According to HSE06 hybrid DFT, trimagnesium dinitride (Mg₃N₂) (No. 167) (at p = 8 GPa) has a calculated smallest direct gap of 2.705 eV. As measured, Mg3N2 (Ia-3) at ambient pressure has a band gap of 2.8 eV.

At the HSE06@PBE level, CaMg₂Sb₂ (No. 164) (+1% biaxial strain parallel to (0001)) shows a calculated smallest direct gap of 1.770 eV.

At the GGA-PBEsol level, Cs₂AgRhCl₆ (No. 164) ((101̄0) biaxial strain, ε_∥ = +2%, ε_⊥ = 0) shows a calculated smallest direct gap of 1.490 eV.

According to HISS, Sn2GeSi7 (Imm2) has a calculated smallest direct gap of 0.861 eV.

At the HSE06 hybrid DFT level, Mg₃Zn₂O₅ (No. 71) shows a calculated smallest direct gap of 4.841 eV.

At the GW (G0W0@r²SCAN) level, CaNa₂SiSTe₃ (No. 8) shows a calculated smallest direct gap of 2.400 eV.

According to HSE06+D3, Li₂SnI₆ (No. 148) has a calculated smallest direct gap of 2.014 eV.

At the WC level, Al₃AsSb₂ (No. 156) shows a calculated smallest direct gap of 0.369 eV.

According to RS-DDH, K2ZrTeO6 (Fm-3m) has a calculated smallest direct gap of 4.937 eV.

According to HSE06 hybrid DFT, TlSnGaF6 (P3) has a calculated smallest direct gap of 5.503 eV.

According to HSE06 hybrid DFT, MgZnO2 (R3m) (-1.5% biaxial strain in the (0001) plane, other dimensions held) has a calculated smallest direct gap of 3.250 eV. Experimentally, MgZnO2 (alloy, P63mc) has a band gap of 4.5 eV (film).

According to evGW0@r²SCAN, ZnHfN2 (P3m1) (+4.5% uniaxial strain along [0001], other dimensions held) has a calculated smallest direct gap of 3.130 eV.